Simulation summary

1. Tl2S2Te [Cmc21, no. 36]: GGA-PBEsol volume per atom 27 A^3/atom
2. Cu4Ge2Te5Se [P1, no. 1]: GGA-PBEsol volume per atom 25 A^3/atom
3. TiAl6 [C2/m, no. 12]: PET-MAD-S 1.6 (machine-learned potential) volume per atom 16 A^3/atom
4. Fe2Pt5Ni3 [P4/mmm, no. 123]: PET-OMat-S (machine-learned potential) volume per atom 14 A^3/atom
5. RbLiCdTe2 [I-4m2, no. 119]: r²SCAN volume per atom 33 A^3/atom
6. Pb2GeBr6 [P-31m, no. 162]: rVV10 volume per atom 34 A^3/atom
7. cadmium sulfide (CdS) [P42/mnm, no. 136]: PET-MAD-S 1.6 (machine-learned potential) volume per atom 27 A^3/atom; vs expt.: CdS (F-43m): volume = 24.81 Å³/atom (diffraction)
8. Sb2H8IBr [P4mm, no. 99]: PET-OMAD-S+D3(BJ) (machine-learned potential) volume per atom 14 A^3/atom
9. ZrGe5N8 [I-4, no. 82]: PET-MAD-S 1.6 (machine-learned potential) volume per atom 12 A^3/atom
10. Ti8Cd3Cu [C2/m, no. 12]: GGA-PBEsol volume per atom 17 A^3/atom
11. MgPt3 [Pm-3m]: GGA-PBEsol volume per atom 15 A^3/atom; vs expt.: MgPt3 (P4/mmm): volume = 14.00 Å³/atom (diffraction)
12. BaIn2O4 [P21/m, no. 11]: HSE06 volume per atom 16 A^3/atom; vs expt.: BaIn2O4 (P21/c): volume = 14.68 Å³/atom (diffraction)
13. K4InGa3S8 [P1]: r²SCAN volume per atom 26 A^3/atom
14. WHfTe3S [Cm, no. 8]: rVV10 volume per atom 27 A^3/atom
15. TaMoN2 [P-3m1, no. 164]: GGA-PBEsol volume per atom 10 A^3/atom
16. Mg2GeSiAs4 [I-4, no. 82]: HSE06 volume per atom 24 A^3/atom